Computed values

Within MACE-MPA-0 (machine-learned potential), InBC in P-6m2 (remark: doubtful: it relaxed to a cell whose proportions differ from the given one's by over 8%) is found to have an atomic volume of 14 Å³ per atom.
Within PET-MAD-S 1.6 (machine-learned potential), Hf2Ti6CN3 in C2/m is found to have a ΔEf of -1.3 eV per atom.
Within PBE+D3(BJ), beta-GaS in P6_3/mmc is found to have a ΔEf of -0.7 eV per atom. Experiment gives it a formation enthalpy of -210 kJ/mol (298 K).
Hg3SeTe2 in P3m1 (under uniaxial strain of -3.6% in the [0001] direction, other dimensions fixed) was studied in PET-OMAD-S (machine-learned potential), where its strain energy Es equals 9.151 meV per atom and its uniaxial stress (tension positive) equals -2.524 GPa.
K2PbSnBr6 in P4/mmm (at 2 GPa) was studied in PBE, where its electron effective mass equals 0.12 m0.
Within PBEsol+SOC, bcc Li is found to have a bulk modulus B0 of 14 GPa. Experiment gives Li (Im-3m) a bulk modulus of 12 GPa (298 K).
Al2NiRh in P4/mmm was studied in PW91, where its lowest q = 0 optical phonon frequency ν_opt (minus sign if imaginary) equals 147.6 cm-1.
Within PBEsol, Ti in Im-3m is found to have an atomic volume of 16 Å³ per atom. Experimentally, it has a volume of 17.68 Å³/atom (298 K, diffraction).
PtRu5 in Pmmn was studied in r²SCAN, where its lattice parameter a equals 2.724 Å, its unit cell dimension b equals 12.93 Å, its lattice parameter c equals 4.712 Å, its mass density equals 14.02 g/cm³, its ⟨dNN⟩ equals 2.630 Å and its shortest Ru–neighbor distance in the first coordination shell equals 2.590 Å.
Within PBEsol, rock-salt InSb in Fm-3m (+1.5% biaxial strain in the (001) plane, other dimensions held) is found to have a lowest q = 0 optical phonon frequency ν_opt (minus sign if imaginary) of 91.23 cm-1.
ZrMoSe2Te2 in P3m1 was studied in PBE+D3(BJ), where its atomic volume equals 24 Å³ per atom.
Mg4Cd3O7 in Imm2 (under uniaxial strain of -1% in the [010] direction) was studied in PET-OMat-S (machine-learned potential), where its atomic volume equals 14 Å³ per atom.
Sr2ZrSnO6 in I4/m (+0.75% biaxial strain in the (001) plane) was studied in vdW-DF-cx, where its electron effective mass equals 0.49 m0.
Within PBE, Mn2STe in R-3m (remark: doubtful: it includes the strain energy of another functional's geometry) is found to have a ΔEf of -0.2 eV per atom.
Within PET-OMat-S+D3(BJ) (machine-learned potential), rhombohedral KNbO3 in R3m is found to have an atomic volume of 13 Å³ per atom. Measurements on KNbO3 (P4mm) find a volume of 12.98 Å³/atom (diffraction).
Within EAM (force field), PdAg in P3m1 (-1.2% equibiaxial strain in (11-20)) is found to have a strain energy Es of 2.463 meV per atom and a half-trace of the in-plane stress tensor (compression negative) of -2.064 GPa.